With DFT-PBEsol, we obtain for the (0001) surface plane of ilmenite-type nickel titanium oxide (4.5 Å thick layer) (remark: not the ground state) a surface energy γ of 1.9 J/m2.

When undoped SiO2 (P42/mnm) is measured, the optical gap is 8.75 eV (single crystal, 290 K, optical absorption threshold). Calculations on a neutral O interstitial in stishovite (SiO2) (P42/mnm) (24-atom cell) with PBE0@PBE yield a calculated largest energy gap near the Fermi level of 8.337 eV and a calculated ε(lowest unoccupied) − ε(highest occupied) of 8.337 eV.

Calculations on Lu2S3 (R-3c) with PBEsol+D3 (remark: doubtful) yield a conduction-band effective mass of 0.84 m_0.

With DFT-PBEsol, we obtain for monoclinic GeN8Si4Sn (Pm) a hole effective mass (harmonic mean over directions) of 1.418 m_0 and a ΔE_mix vs. Pm GeSi5N8 and Pm GeSn5N8 of 92.03 meV atom⁻¹.

Calculations on the (10-10) surface plane of hcp hafnium metal (8.2 Å thick layer) with MACE-MPA-0 (machine-learned potential) yield a surface energy γ of 1.8 J/m2.

In experiments on ZnS (phase not stated), the ionisation energy is 7.5 eV (photothreshold). With DFT (LDA), we obtain for the (10-10) surface plane of 6H-zinc(II) sulfide (4.4 Å thick layer) an ionisation energy of 4.9 eV.

With DFT-PBEsol, we obtain for Cu(Pt) in tetragonal GePt2SiTi2 (P-4m2) (1/8 substitution) a substitution energy of 2.5 eV.

With DFT-PBE, we obtain for the (110) surface plane of tetragonal Ru-Ni-Cu compound RuNiCu (I4mm) (5.5 Å thick layer) a ⟨dNN⟩ of 2.500 Å, a separation of the film's two opposite outermost atomic planes of 3.608 Å and a shortest interatomic distance of 2.475 Å.